Computed values

tetragonal Nb2Ni [I4/mcm] / PBEsol / volume: 15.2 Å³/atom
orthorhombic LiMgVO4 [Cmcm] / MS1 / volume: 10.8 Å³/atom; vs observed: volume 10.80 Å³/atom (293 K, diffraction)
fluorite-type PtSn2, -2.4% equibiaxial strain in (110) / optB88-vdW / volume: 23.9 Å³/atom; vs observed: unstrained PtSn2 (Fm-3m): volume 22.19 Å³/atom (diffraction)
orthorhombic CsKPdCl4 [Pmmm], -1.5% equibiaxial strain in (001) / BEEF-vdW / volume: 34.9 Å³/atom
monoclinic Zn3SSeTe [Cm] / r2SCAN / volume: 23.4 Å³/atom
tetragonal SrRuCoAs2 [I-4m2] / BEEF-vdW / volume: 19.6 Å³/atom
cubic ZnLi3 [Pm-3m] / MS2 / volume: 16.2 Å³/atom
trigonal TeSbBr [P3m1] / PET-OMat-S+D3(BJ) (machine-learned potential) / volume: 32.4 Å³/atom
tetragonal Pb5GeSn4 [I-4m2], at 4 GPa / OFR2 / volume: 33.4 Å³/atom
trigonal CsK2I3 [P-3m1] / HSE06 / volume: 49.9 Å³/atom
rhombohedral CaB2HfO6 [R-3c] / HSE06 / volume: 11.4 Å³/atom
zincblende CdS [F-43m] / r2SCAN / volume: 25.5 Å³/atom; vs observed: volume 24.81 Å³/atom (diffraction)
monoclinic Zn2HfO4 [C2/m], +1% equibiaxial strain in (010) / r2SCAN / volume: 12.9 Å³/atom
orthorhombic Ti2O [Cmcm] / LDA / volume: 11.4 Å³/atom
monoclinic ZrPtS2Se2 [Pm] / optB86b-vdW / volume: 21.7 Å³/atom
trigonal GeSn6C [P3m1] / GFN1-xTB (tight binding) / volume: 26.6 Å³/atom
tetragonal TiHfIr2 [P4/mmm] / LDA / volume: 15.3 Å³/atom
tetragonal AgHg2InSe4 [I-42m], -3% equibiaxial strain in (001) / PBEsol / volume: 27.6 Å³/atom
Mg5TiSn2 [C222] / MACE-MPA-0 (machine-learned potential) / volume: 21.6 Å³/atom
tetragonal Au4Zn2Al [I4/mmm] / PBEsol / volume: 16.7 Å³/atom
SiS2 [P3221], at 1.5 GPa / HISS / volume: 20.6 Å³/atom; vs observed: SiS2 (I-42d) at ambient pressure: volume 21.34 Å³/atom (diffraction)
cubic Ta2RuRh [Fm-3m] / PBEsol / volume: 15.6 Å³/atom
rhombohedral Be2Mg3Se5 [R3m] / PBEsol / volume: 22.2 Å³/atom
Zr4RhCu [Cmmm] / HSE06 / volume: 19.2 Å³/atom